First-principles data

intermetallic MgPt (space group P-6m2), constrained to the LiPt lattice
functional: rSCAN
density of states within about 0.2 eV of the Fermi energy: 0.426 states/eV per atom
⟨vF⟩: 8.643 10⁵ m/s

φ-AgIn2 (space group I4/mcm), at 2 gigapascals
functional: DFT-PBEsol
density of states within about 0.2 eV of the Fermi energy: 0.381 states/eV per atom
orientationally averaged unscreened plasma frequency: 8.292 eV
free-carrier plasma energy in the ab plane: 8.415 eV
c-axis Drude plasma frequency: 8.039 eV
(ρλ)_avg over directions: 9.215 10⁻¹⁶ Ω m²
basal-plane resistivity scaling figure of merit (ρ0λ): 9.043 10⁻¹⁶ Ω m²

intermetallic SrPd (space group Cmcm), constrained to the LaPd lattice
functional: DFT (LDA)
density of states within about 0.2 eV of the Fermi energy: 0.213 states/eV per atom
⟨vF⟩: 3.167 10⁵ m/s

intermetallic PtRhCu2 (space group I-4m2), constrained to the PtAgCu2 lattice
functional: DFT (LDA)
density of states within about 0.2 eV of the Fermi energy: 1.444 states/eV per atom
⟨vF⟩: 1.732 10⁵ m/s
largest single-site spin moment (m_max): 0.000 μ_B

TiN (titanium nitride), at 5 gigapascals
functional: DFT-PBEsol
density of states within about 0.2 eV of the Fermi energy: 0.394 states/eV per atom
⟨vF⟩: 7.443 10⁵ m/s
Voigt–Reuss–Hill shear modulus: 213.8 GPa
aggregate Young's modulus Y (VRH): 525.5 GPa
elastic stiffness c11: 700.3 GPa
elastic stiffness c12: 134.6 GPa
expt.: TiN (Fm-3m) at ambient pressure: shear modulus 173 GPa (Brillouin scattering), Young's modulus 440 GPa; TiN (cubic, Fm-3m) at ambient pressure: C11 625 GPa, C12 165 GPa

B2 YZn (space group Pm-3m)
functional: DFT-PBEsol
density of states within about 0.2 eV of the Fermi energy: 1.161 states/eV per atom
⟨vF⟩: 2.862 10⁵ m/s
Voigt–Reuss–Hill shear modulus: 34.41 GPa
aggregate Young's modulus Y (VRH): 87.91 GPa
elastic stiffness c11: 94.87 GPa
elastic stiffness c12: 51.28 GPa
expt.: C11 94 GPa, C12 46.5 GPa (single crystal, single-crystal measurement)

TaNbN2 (space group P-6m2), on the lattice of TaNbC2
functional: DFT-PBEsol
remark: doubtful
density of states within about 0.2 eV of the Fermi energy: 0.091 states/eV per atom

WSiC2 (space group P63mc)
functional: DFT (r2SCAN)
density of states within about 0.2 eV of the Fermi energy: 0.325 states/eV per atom

rhombohedral antimony, at 2 gigapascals
functional: DFT-PBEsol
remark: doubtful
density of states within about 0.2 eV of the Fermi energy: 0.112 states/eV per atom
orientationally averaged unscreened plasma frequency: 3.031 eV
free-carrier plasma energy in the ab plane: 3.393 eV
(ρλ)_avg over directions: 55.03 10⁻¹⁶ Ω m²
basal-plane resistivity scaling figure of merit (ρ0λ): 46.29 10⁻¹⁶ Ω m²
out-of-plane (c-axis) ρλ product: 88.42 10⁻¹⁶ Ω m²

intermetallic TaNbMo2 (space group P2/m)
functional: DFT-PBEsol
density of states within about 0.2 eV of the Fermi energy: 0.641 states/eV per atom
⟨vF⟩: 6.321 10⁵ m/s
Voigt–Reuss–Hill shear modulus: 83.89 GPa
aggregate Young's modulus Y (VRH): 225.2 GPa
orientationally averaged unscreened plasma frequency: 7.813 eV
(ρλ)_avg over directions: 6.869 10⁻¹⁶ Ω m²

B19 MoIr (space group Pmma)
functional: PW91
density of states within about 0.2 eV of the Fermi energy: 0.673 states/eV per atom
⟨vF⟩: 5.773 10⁵ m/s

AlB2-type ScB2 (space group P6/mmm), +3% shear strain between [11-20] and [0001]
functional: WC
density of states within about 0.2 eV of the Fermi energy: 0.305 states/eV per atom
⟨vF⟩: 6.050 10⁵ m/s
energy relative to the unstrained structure: 5.197 meV atom⁻¹
shear stress τ: 5.579 GPa

L12 ScPt3 (space group Pm-3m), +1.5% uniaxial strain along [001]
functional: RPBE
density of states within about 0.2 eV of the Fermi energy: 0.675 states/eV per atom
⟨vF⟩: 3.901 10⁵ m/s

yttrium carbide (YC6) (space group Pm-3m)
functional: DFT (LDA)
density of states within about 0.2 eV of the Fermi energy: 0.251 states/eV per atom

calcium palladium arsenide (CaPd2As2) (space group I4/mmm)
functional: DFT (LDA)
density of states within about 0.2 eV of the Fermi energy: 0.353 states/eV per atom

beta-tin (space group I4_1/amd)
functional: revPBE
density of states within about 0.2 eV of the Fermi energy: 0.468 states/eV per atom
⟨vF⟩: 12.87 10⁵ m/s